Computed values

Calculations on rhombohedral PtCo [R3̄m, rhombohedral] (in the PtRu lattice) with LDA yield a net spin moment of 1.06 μB/atom. Experiment gives unstrained PtCo (CuAu type, P4/mmm) a saturation moment per atom of 1 μB (0 K, ordered state).
With r2SCAN, we obtain for RuCrSb2 [Pmc21] a net spin moment of 0.80 μB/atom.
Calculations on tetragonal PuSbTe [P4/nmm, tetragonal] with LDA yield a net spin moment of 1.62 μB/atom.
Calculations on Fe3PtNi2 [Cmmm] with PBEsol yield a net spin moment of 1.60 μB/atom.
Calculations on orthorhombic Ni₂MnFe [Pmm2, orthorhombic] with HSE06 yield a net spin moment of 1.97 μB/atom.
Calculations on triclinic Sr₅Co₂TaO₁₀ [P1, triclinic] with PBE+U yield a net spin moment of 0.28 μB/atom.
Calculations on tetragonal VAu₅As [P4/mmm, tetragonal] (in the VPd₅As lattice) with LDA yield a net spin moment of 0.30 μB/atom.
Calculations on K2MnGeF6 [R-3] (+2% biaxial strain in the (0001) plane, other dimensions held) with PBEsol yield a net spin moment of 0.50 μB/atom.
Calculations on tetragonal Y₂Mn₃NiSi₄ [P4̄m2, tetragonal] with HISS yield a net spin moment of 1.20 μB/atom.
Calculations on BaLaFeNbO6 [I-4] with SCAN+rVV10 yield a net spin moment of 0.40 μB/atom.
Calculations on half-Heusler VCoSb (parallel spin configuration) with HSE06 yield a net spin moment of 0.33 μB/atom. As measured, VCoSb (C1b, F-43m) has a saturation moment per atom of 0.06 μB (annealed at 850 C, weak itinerant ferromagnet, static magnetization).
Calculations on FeCu7 [Fm-3m] with BEEF-vdW yield a net spin moment of 0.30 μB/atom.
With OFR2, we obtain for MnFe8Ni3 [Pmmm] (at 2.5 GPa) a net spin moment of 2.22 μB/atom.
Calculations on orthorhombic CoPd [Pmma, orthorhombic] (at a pressure of 20 GPa) with PBEsol yield a net spin moment of 1.11 μB/atom. Measurements on CoPd (alloy, Fm-3m) at ambient pressure find a saturation moment per atom of 1.165 μB (magnetic induction).
Calculations on monoclinic TaNi₇ [C2/m, monoclinic] (ferromagnetic (010) planes stacked antiferromagnetically) with r2SCAN yield a net spin moment of 0.00 μB/atom.
Calculations on L21 MnPd₂Sn with LDA yield a net spin moment of 0.98 μB/atom. Measurements on it find a saturation moment per atom of 1.058 μB (saturation magnetisation).